Computed values

tetragonal FeCuAsI in P4/nmm / r2SCAN+rVV10 / net magnetic moment μ: 0.0 Bohr magnetons per atom
LaCu5Si in C2/m, no spin / r2SCAN meta-GGA / volumetric mass density: 7.34 g/cm3 / cohesive energy of the solid: 4.23 eV per atom / density of states at the Fermi level: 0.447 per eV per atom
trigonal Hf2Zr2CrFeAl6 in P-3m1 / r2SCAN meta-GGA / atomic volume: 17 Å³ per atom
monoclinic YMgAuO3 in P21/m / r2SCAN meta-GGA / volumetric mass density: 7.21 g/cm3 / decomposition energy (negative if stable): 130 meV per atom / cohesive energy of the solid: 5.49 eV per atom
tetragonal silver monobromide in P-421m / r2SCAN+rVV10 / volumetric mass density: 6.44 g/cm3 / decomposition energy (negative if stable): 27 meV per atom / cohesive energy of the solid: 2.73 eV per atom [observed: AgBr (Fm-3m): cohesive energy 119 kcal/mol, or 2.58 eV per atom (total bonding energy per mole of formula units); AgBr (face centered cubic, Fm-3m): density 6.47 g/cm³]
cubic Ni7Zn in Fm-3m / GGA-PBEsol / bulk modulus K: 215 GPa
hexagonal bismuth triselenide in P63/m / r2SCAN+rVV10 / atomic volume: 30 Å³ per atom [observed: Bi2Se3 (R-3m): volume 28.38 Å³/atom (diffraction)]
trigonal PdSi6 in P3m1 / r2SCAN meta-GGA / ΔE_f: -0.1 eV per atom
cubic Ag3VS4 in P-43m / r2SCAN meta-GGA / ε_elec from r2SCAN: 5.29
tetragonal SrCa2CuFe2O7 in P4/mmm / r2SCAN+U / computed minimum direct band gap: 1.14 eV
tetragonal Fe4Ir in I4/mmm / r2SCAN meta-GGA / volumetric mass density: 11.05 g/cm3 / decomposition energy (negative if stable): 20 meV per atom / cohesive energy of the solid: 5.28 eV per atom / density of states at the Fermi level: 0.41 per eV per atom
tetragonal ScMgMn2Ge2 in P4mm / r2SCAN meta-GGA / volumetric mass density: 5.18 g/cm3 / cohesive energy of the solid: 3.80 eV per atom / density of states at the Fermi level: 0.305 per eV per atom
beta-NaFeO2-type LISe / r2SCAN+rVV10 / computed energy band gap: 2.2 eV [observed: band gap 2.83 eV (300 K, UV-vis-NIR transmission)]
trigonal V9In2Bi in P-3c1, (10-11) surface plane / r2SCAN meta-GGA / specific surface energy: 1.7 J m-2
monoclinic Sr2Gd2Lu2NiTe5 in Cm / r2SCAN meta-GGA (remark: the magnetic order is undecided) / maximum local moment m_max: 7.20 μ_B / saturation magnetization: 0.00 T / magnitude of the spin polarization at the Fermi level: 0.00 % / E(lowest non-FM order) − E(FM): -0.9 meV per magnetic atom
trigonal TiV2Pd9 in P-3m1 / r2SCAN meta-GGA / G: 88 GPa / tensile modulus: 227 GPa
monoclinic NiPd5 in C2/m / r2SCAN meta-GGA / ΔE_f: 0.0 eV per atom
tetragonal NbMoMnB2 in P4/mbm, (100) surface plane / r2SCAN meta-GGA / specific surface energy: 3.0 J m-2
monoclinic Bi2NiO5 in Cc / r2SCAN+U+rVV10 / maximum local moment m_max: 1.66 μ_B / saturation magnetization: 0.00 T / E(lowest non-FM order) − E(FM): -11 meV per magnetic atom
YCo3 in R-3m / revTPSS (remark: the magnetic order is undecided) / maximum local moment m_max: 1.55 μ_B / saturation magnetization: 0.75 T / magnitude of the spin polarization at the Fermi level: 67 % [observed: ordered moment 0.8 μB (single crystal, for Co, polarised neutron diffraction), net moment 0.45 μB/atom (by vibrating-sample magnetometry, on a powder)]
WFe3 in Cmcm / r2SCAN meta-GGA / bulk modulus K: 199 GPa
orthorhombic MgGe2Se5 in C2221 / r2SCAN+rVV10 / ΔE_f: -0.6 eV per atom
monoclinic AgMo2AsS3 in Pm / r2SCAN+rVV10 / G: 23 GPa / tensile modulus: 60 GPa
Be2GaAl5Si2N10 in P21, (10-1) surface / r2SCAN meta-GGA / specific surface energy: 2.1 J m-2